DFT results

Calculations on InAl$_3$P$_2$Sb$_2$ (Cmm2) with B3PW91 yield a mean atomic volume of 26.0 Å^3/atom.
In experiments on Ti2Sn (P63/mmc), the volume is 17.81 Å³/atom (diffraction). Calculations on Ti$_2$Sn (P6$_3$/mmc) with N12 yield a mean atomic volume of 17.7 Å^3/atom.
As measured, unstrained NbAu2 (P6/mmm) has a volume of 16.89 Å³/atom (diffraction). Calculations on NbAu$_2$ (P6/mmm) (+2% biaxial strain in the (0001) plane) with PBEsol yield a mean atomic volume of 17.3 Å^3/atom.
Calculations on CsLaSTe (R3m) (-2.4% biaxial strain in the (0001) plane) with N12 yield a mean atomic volume of 35.6 Å^3/atom.
Calculations on AuPb$_4$P$_2$ (C2/m) with r2SCAN yield a mean atomic volume of 28.1 Å^3/atom.
With PBEsol, we obtain for Sr$_3$CaO$_4$ (Pm$\bar{3}$m) a mean atomic volume of 16.2 Å^3/atom.
With SevenNet-l3i5 (machine-learned potential), we obtain for MnRhP (P$\bar{6}$2m) a mean atomic volume of 12.7 Å^3/atom.
Calculations on TiMoSe$_2$Te$_2$ (P3m1) (+1.6% biaxial strain in the (0001) plane) with r²SCAN+rVV10 yield a mean atomic volume of 24.6 Å^3/atom.
With PBEsol, we obtain for TiNi4Au (F-43m) (at 7.5 GPa) a mean atomic volume of 11.7 Å^3/atom.
Calculations on InCdCrBr$_6$ (P312) with SevenNet-l3i5 (machine-learned potential) yield a mean atomic volume of 33.0 Å^3/atom.
In experiments on HgTe (F-43m) at ambient pressure, the volume is 33.85 Å³/atom (diffraction). With optPBE-vdW, we obtain for HgTe (P6$_3$/mmc) (at 1 GPa) a mean atomic volume of 35.9 Å^3/atom.
With r2SCAN, we obtain for Fe$_3$Zn (Fm$\bar{3}$m) a mean atomic volume of 12.3 Å^3/atom.
Calculations on Al7PAs6 (R3m) (+2% biaxial strain in the (0001) plane) with GFN1-xTB (tight binding) yield a mean atomic volume of 22.2 Å^3/atom.
Experiment gives CH8AsN3O4 (P21/c) a volume of 9.58 Å³/atom (295 K, diffraction). Calculations on CH$_8$AsN$_3$O$_4$ (P2$_1$/c) with HSE06+D3 yield a mean atomic volume of 9.3 Å^3/atom.
Calculations on InGaAl5P7 (R3m) with PBEsol+D3(BJ) yield a mean atomic volume of 20.6 Å^3/atom.
With r2SCAN, we obtain for HgZn4SeTe4 (Cm) (at 4.5 GPa) a mean atomic volume of 26.4 Å^3/atom.
With SevenNet-l3i5 (machine-learned potential), we obtain for HfTa$_3$ (Fm$\bar{3}$m) a mean atomic volume of 19.2 Å^3/atom.
With PET-MAD-S 1.6 (machine-learned potential), we obtain for YPd$_6$Sb (P4/mmm) (+1.2% uniaxial strain along [001]) a mean atomic volume of 16.8 Å^3/atom.
With PBEsol, we obtain for MgLa$_2$Zn$_3$Al$_4$ (P$\bar{4}$m2) a mean atomic volume of 20.3 Å^3/atom.
Calculations on Os$_2$Fe$_4$GaSn (Amm2) with PBEsol yield a mean atomic volume of 13.3 Å^3/atom.
With EAM (force field), we obtain for Fe$_3$CoPdCu (P3m1) a mean atomic volume of 12.2 Å^3/atom.
With PET-MAD-S 1.6 (machine-learned potential), we obtain for Ni$_2$Cu$_2$Al$_3$ (I4mm) (+1.2% biaxial strain in the (001) plane) a mean atomic volume of 12.1 Å^3/atom.
With SevenNet-l3i5 (machine-learned potential), we obtain for TaTe3Se (Ama2) a mean atomic volume of 29.5 Å^3/atom.
With PET-OMat-S (machine-learned potential), we obtain for RuRhPtAl (F$\bar{4}$3m) a mean atomic volume of 14.5 Å^3/atom.